Calculated properties

formula	symmetry	system	method	remark	result	observed
PbZnS2	Pmn21	at 1 GPa	DFT (r2SCAN)	-	volume 25.2 Å³/atom	-
LiFeF<sub>6</sub> (lithium iron fluoride)	R-3	+3.6% [0001]/[11-20] shear strain	hybrid DFT (HSE06)	-	highest spin magnetic moment among all atomic sites 2.594 μ_B; strain energy 0.787 meV/atom; shear component of the stress tensor 0.579 GPa	-
HfTe (hafnium telluride)	P-6m2	-	GAM	doubtful: it relaxed to a cell whose proportions differ from the given one's by over 8%; without LO-TO splitting	maximum zone-center phonon frequency (no LO-TO splitting) 181 cm-1	-
Al8P5Sb3	Pm	-	B1WC	-	computed energy band gap 1.19 eV	-
CuHg<sub>2</sub>AlTe<sub>4</sub> (copper mercury aluminum telluride)	I-42m	-	DFT (r2SCAN)	-	hole effective mass (harmonic mean over directions) 0.115 m0	-
Nb2Pt	I4/mcm	+1.6% biaxial strain in the (001) plane	MS-PBEl	-	volume 17.9 Å³/atom	-
La2CoSn	R3m	-1.6% biaxial strain in the (11-20) plane	DFT (r2SCAN)	-	D(E) averaged from about 0.2 eV below to about 0.2 eV above E<sub>F</sub> 0.878 states/eV per atom; mean carrier speed at the Fermi energy 2.404 10⁵ m/s; strain energy 2.099 meV/atom; mean in-plane stress σ<sub>∥</sub> (positive = tensile) -0.893 GPa	-
rhombohedral perovskite LaCuO<sub>3</sub>	-	+2.4% uniaxial strain parallel to [0001]	mBEEF	-	volume 11.7 Å³/atom	unstrained LaCuO3 (R-3c): volume = 11.54 Å³/atom (diffraction)
lutetium(III) selenide	C2/m	-	hybrid DFT (HSE06)	-	computed energy band gap 2.01 eV	-
ordered Sc<sub>0.5</sub>Al<sub>0.5</sub>N	P-4m2	under biaxial strain of +1% in the (110) plane	PBEsol on HSE06 bands + spin-orbit coupling	-	directionally averaged hole mobility at 300 K 57.69 cm2/V·s; mean μ<sub>p</sub> within the strained plane at T = 300 K 72.42 cm2/V·s; out-of-plane hole mobility at 300 K (normal to the strain plane) 28.22 cm2/V·s	-
intermetallic TaCuAl	P-62m	-	MS1	-	E<sub>form</sub> -0.12 eV per atom	-
NbTe<sub>2</sub>Br<sub>2</sub>	P-1	under biaxial strain of +4.5% in the (001) plane	rVV10	-	strain energy 29.24 meV/atom; mean in-plane stress σ<sub>∥</sub> (positive = tensile) 3.200 GPa	-
intermetallic TiNbMoCo	F-43m	-	BEEF-vdW	-	computed energy band gap 0.00 eV	-
NaAgHgGeSSe<sub>3</sub>	P1	-	DFT-LDA	doubtful: the gap is so narrow that the bands may be inverted	average electron effective mass 0.10 m0	-
Hg3MgZn3Se7	P1	-	PET-OMat-S (machine-learned potential)	-	Hill-averaged shear modulus G<sub>H</sub> 19.16 GPa; Hill Young's modulus E<sub>H</sub> 50.65 GPa; highest zone-center phonon frequency of the computed cell 271.7 cm-1; mixing energy relative to Hg<sub>3</sub>Zn<sub>4</sub>Se<sub>7</sub> and Hg<sub>3</sub>Mg<sub>4</sub>Se<sub>7</sub> in the R3 structure 1.737 meV/atom; Poisson's ratio (Hill) 0.321; polycrystalline longitudinal sound velocity 3.468 km/s	-
Al2Si2AsP	Cm	-	PET-OMAD-S (machine-learned potential)	-	Hill-averaged shear modulus G<sub>H</sub> 41.80 GPa; Hill Young's modulus E<sub>H</sub> 106.4 GPa; highest zone-center phonon frequency of the computed cell 470.3 cm-1; mixing energy relative to AlSiP and AlSiAs in the P3m1 structure 0.534 meV/atom; Poisson's ratio (Hill) 0.273; Vickers hardness predicted by an empirical model 6.312 GPa	-